DFT results

[HSE06@PBE] bismuth tellurium chloride in P63mc, freestanding sheet, 1L: computed band gap Eg = 2.49 eV [experiment: bulk BiTeCl (polar hexagonal layered, P63mc): band gap 0.7 eV (optical spectroscopy)]
[rev-vdW-DF2] ReMoS4 in Pmmn: computed band gap Eg = 0.00 eV
[vdW-DF-C09] spinel tritin tetranitride in Fd-3m, neutral N vacancy defect, 28-atom supercell: computed E_gap (HOMO-LUMO) = 0.000 eV
[DFT (PBEsol)] (11-20) SnSi4C3Ge2 surface in P3m1, film 6.9 angstroms in thickness (remark: doubtful): mean density of states in a window of roughly ±0.2 eV centred on EF = 0.159 states/eV per atom
[RPBE] FeB-type TiSi in Pnma, (010) surface, 3.6 Å film: computed band gap Eg = 0.00 eV [experiment: bulk TiSi (Pnma): band gap 0 eV (metallic, no gap)]
[SevenNet-l3i5 (machine-learned potential)] ordered NbAs0.75P0.25 in C2: bulk elastic modulus = 177 GPa
[DFT (PBE)] (100) ordered Sn0.5Si0.5O2 surface in I-4, film 13.1 angstroms in thickness: surface formation energy = 0.73 J/m^2
[DFT-LDA] ordered AlAs0.5Sb0.5 in P-4m2: computed minimum direct energy gap = 0.968 eV
[optB88-vdW] (100) SnHfO4 surface in Cmmm, film 6.8 angstroms in thickness: computed minimum direct energy gap = 1.585 eV
[DFT (PBEsol)] PbCl2-type barium dichloride, neutral Cl vacancy defect (12-fold site), supercell of 24 atoms, under chlorine-rich conditions: formation energy E_f = 4.29 eV
[DFT (PBEsol)] (11-20) rhombohedral AlBiO3 surface in R3c, film 8.0 angstroms in thickness: surface formation energy = 1.30 J/m^2
[DFT (PBEsol)] NiSi2, (111) film, about 9 Å thick, with Cu for the outermost Si: WF = 4.32 eV
[r2SCAN meta-GGA] ordered Mg0.6Zn0.4O in R-3m, Sb-on-Mg substitution (site 2 of 2), sublattice concentration 1/12 (remark: doubtful: it includes the strain energy of another functional's geometry): ΔE_sub = 8.68 eV
[DFT-LDA] SnPbGeTe4 in R3m, freestanding sheet, 2L: computed band gap Eg = 0.00 eV
[r2SCAN meta-GGA] CuAg in C2/m: V/N = 14.4 A^3/atom
[LAK] (100) Y2Si3N4O3 surface in P-421m, film 3.8 angstroms in thickness: electron affinity (EA) = 2.27 eV
[DFT (PBEsol)] Cu2GaBS4 in I-4, (100) surface, 10.2 Å film: electron affinity (EA) = 4.55 eV
[DFT (PBE)] bcc quicksilver: mean density of states in a window of roughly ±0.2 eV centred on EF = 0.191 states/eV per atom, average electron speed at the Fermi level = 9.144 10⁵ m/s
[r2SCAN+D3(BJ)] Janus SnSSe, freestanding sheet, 4L (remark: doubtful): electron affinity (EA) = 5.07 eV
[DFT (PBEsol)] (100) NiPdGe2 surface in Pmn21, film 3.5 angstroms in thickness: surface formation energy = 1.30 J/m^2
[MACE-MPA-0 (machine-learned potential)] BN in P-6m2, neutral N vacancy (site 2 of 2), 48-atom cell, B-rich (remark: doubtful: it includes the strain energy of another functional's geometry): formation energy E_f = 3.83 eV
[revPBE+D3(BJ)] (110) rock salt indium mononitride surface in Fm-3m, film 9.8 angstroms in thickness (remark: doubtful: it includes the strain energy of another functional's geometry): surface formation energy = 2.06 J/m^2
[DFT (PBEsol)] Ti3CN2 in P-1: mean density of states in a window of roughly ±0.4 eV centred on EF = 0.341 states/eV per atom
[PET-OMat-S (machine-learned potential)] Ni4MoV in C2/m: bulk elastic modulus = 211 GPa
[r2SCAN+D3(BJ)] Al4In3P3As4 in R3m, Ge-on-P substitution (site 3 of 3), sublattice concentration 1/12 (remark: doubtful): ΔE_sub = 1.83 eV
[DFT (PBE)] TaN in P-62m, (10-10) surface, 12.1 Å film: mean nearest-neighbour (NN) spacing = 2.090 Å, slab thickness between the outermost nuclei = 10.20 Å, shortest nearest-neighbor distance = 2.048 Å
[DFT-LDA] FeMn in Pm-3m, Zn-on-Mn substitution, doped with 12.5% zinc: mean density of states in a window of roughly ±0.4 eV centred on EF = 1.516 states/eV per atom, spin polarization around the Fermi energy = 46.56 %, total spin moment per cell = 19.2 Bohr magnetons, maximum local spin moment = 1.558 Bohr magnetons
[DFT (PBEsol)] (11-20) AgLi3PCl surface in R3m, film 3.5 angstroms in thickness: ionization potential = 3.38 eV
[HSE06@PBE] (0001) beta-trigermanium tetranitride surface, film 7.7 angstroms in thickness: electron affinity (EA) = 4.73 eV
[PET-OMAD-S (machine-learned potential)] Sb4Te3Se3 in P1, neutral Sb vacancy (site 3 of 4), 30-atom cell, from the pure elements: formation energy E_f = 1.31 eV
[HSE06 hybrid DFT] (100) AgLi4Cl5 surface in I4/mmm, film 3.7 angstroms in thickness: electron affinity (EA) = 2.64 eV
[HSE06@PBE] Zn2Cd2SeTe3 in Pmm2: computed band gap Eg = 1.27 eV